Simulation summary

* V10InGa [C2/m], -2% biaxial strain in the (100) plane: PBEsol (remark: without LO-TO splitting) highest zone-center phonon 335 cm-1
* WO2F2 [Cmcm]: LDA (remark: without LO-TO splitting) highest zone-center phonon 789 cm-1
* ordered Sn0.625Si0.375 [Amm2]: GFN1-xTB (tight binding) (remark: without LO-TO splitting) highest zone-center phonon 435 cm-1
* In7P5Sb2 [R3m]: PET-MAD-S 1.6 (machine-learned potential) (remark: without LO-TO splitting) highest zone-center phonon 328 cm-1
* FeRh3Al2 [P4/mmm], -1.5% uniaxial strain along [100]: r2SCAN (remark: without LO-TO splitting) highest zone-center phonon 387 cm-1
* Sc2Zr2FeRuCo2 [I4mm], +1.2% biaxial strain in the (001) plane: PET-OMat-S (machine-learned potential) (remark: without LO-TO splitting) highest zone-center phonon 300 cm-1
* Cs4Zn2SnSi [Amm2]: PBEsol (remark: without LO-TO splitting) highest zone-center phonon 333 cm-1
* LaAg2Ga2 [I4/mmm]: PET-OMat-S (machine-learned potential) (remark: without LO-TO splitting) highest zone-center phonon 215 cm-1
* CaCuAs [P63/mmc]: HSE06 (remark: without LO-TO splitting) highest zone-center phonon 249 cm-1
* Nb3Ru [Fm-3m]: PBEsol (remark: without LO-TO splitting) highest zone-center phonon 236 cm-1
* ordered Cd0.5Zn0.5Se [P63mc]: PBEsol (remark: without LO-TO splitting) highest zone-center phonon 231 cm-1
* MgScIrPt [F-43m]: PBEsol (remark: without LO-TO splitting) highest zone-center phonon 312 cm-1
* ZrTe2S6 [C2/m]: HSE06+D3(BJ) (remark: without LO-TO splitting) highest zone-center phonon 328 cm-1
* ordered Cs0.5Rb0.5H2N [Pm]: PBEsol (remark: without LO-TO splitting) highest zone-center phonon 3347 cm-1
* ordered CdS0.5Se0.5 [I41/amd], at 2 GPa: optB88-vdW (remark: without LO-TO splitting) highest zone-center phonon 244 cm-1
* ordered Cd0.25Hg0.25Zn0.5S [P-42m], +5.4% shear strain between [110] and [001]: PET-OMAD-S (machine-learned potential) (remark: without LO-TO splitting) highest zone-center phonon 304 cm-1
* ScPdCuGe2 [I-4m2], -3.6% biaxial strain in the (001) plane: r2SCAN (remark: without LO-TO splitting) highest zone-center phonon 304 cm-1
* Ta2Li [P21/m], at 20 GPa: HSE06 (remark: without LO-TO splitting) highest zone-center phonon 561 cm-1
* rock-salt ScN: LDA (remark: without LO-TO splitting) highest zone-center phonon 320 cm-1 [observed: ScN (Fm-3m): highest zone-centre phonon = 340.7 cm⁻¹ (film, spectroscopic ellipsometry)]
* PdSnTe4 [C2/m], on the lattice of PdSnSe4: r2SCAN+D3(BJ) (remark: without LO-TO splitting) highest zone-center phonon 217 cm-1
* BaBe2PAs [I4mm]: PBEsol (remark: without LO-TO splitting) highest zone-center phonon 536 cm-1
* LaCo [R-3m]: PET-OMat-S (machine-learned potential) (remark: without LO-TO splitting) highest zone-center phonon 230 cm-1
* In2BiSbS2 [Cm], -2% uniaxial strain along [010]: r2SCAN+D3(BJ) (remark: without LO-TO splitting) highest zone-center phonon 280 cm-1
* CuTlSe2 [I-42d], on the lattice of CuInSe2: LDA (remark: without LO-TO splitting) highest zone-center phonon 248 cm-1